First-principles data

With r²SCAN, we obtain for Al5N2As2Sb (R3m) a volume of 18 Å³ per atom.
Calculations on Y5GaN6 (P2/m) with PBEsol yield a volume of 14 Å³ per atom.
With OFR2, we obtain for rock-salt InAs (Fm-3m) (-1.5% uniaxial strain along [110]) a volume of 22 Å³ per atom. In the lab, unstrained InAs (F-43m) shows a volume of 27.79 Å³/atom (diffraction).
Calculations on ScGe (Cmcm, orthorhombic) with r²SCAN yield a volume of 19 Å³ per atom.
With SevenNet-l3i5 (machine-learned potential), we obtain for CaIr₃B (Pm3̄m, cubic) a volume of 15 Å³ per atom.
With PET-OMAD-S (machine-learned potential), we obtain for Ti₂TaAl₅ (Pmmm, orthorhombic) a volume of 16 Å³ per atom.
Calculations on Rh₃Pt (Cmmm, orthorhombic) with r²SCAN yield a volume of 14 Å³ per atom.
Calculations on NbPtGa (F4̄3m, cubic) with SCAN yield a volume of 18 Å³ per atom.
With LDA, we obtain for ZnGePAs (I212121) a volume of 21 Å³ per atom.
Calculations on Pb₃SnSe₄ (R3̄m, rhombohedral) ((0001) biaxial strain, ε = -1%) with CHGNet 0.3.0 (machine-learned potential) yield a volume of 29 Å³ per atom.
With HSE06, we obtain for ScBiS2 (C2/c) (-0.8% uniaxial strain along [010]) a volume of 25 Å³ per atom.
With r²SCAN+rVV10, we obtain for Ge3Bi2S6 (R3m) a volume of 23 Å³ per atom.
With r²SCAN, we obtain for BaCu₂HfS₄ (I222, orthorhombic) (+2.4% strain applied along the [100] axis) a volume of 24 Å³ per atom.
With SCAN, we obtain for ordered InP₀.₅As₀.₅ (P3m1, trigonal) a volume of 27 Å³ per atom.
With PBEsol, we obtain for VPd₂Zn (Fmmm, orthorhombic) a volume of 14 Å³ per atom.
With WC, we obtain for HfAuAl (P6̄m2, hexagonal) a volume of 18 Å³ per atom.